Calculated properties

Calculations on SrAg2Al2 (space group P4/nmm) with HISS yield a theoretical VBM–CBM gap of 0.0 eV. Calculations on Bi2I5Br (space group P1) with r2SCAN+D3(BJ) yield a theoretical VBM–CBM gap of 2.7 eV. Calculations on the K2NiF4-type dicalcium silicate (100) surface (8.9 Å thin film) with DFT-LDA yield a theoretical VBM–CBM gap of 2.9 eV. In the lab, bulk Ni (Fm-3m) shows a band gap of 0 eV (a metal, no gap). With DFT-LDA, we obtain for the fcc nickel (111) surface (8.0 Å thin film) a theoretical VBM–CBM gap of 0.0 eV.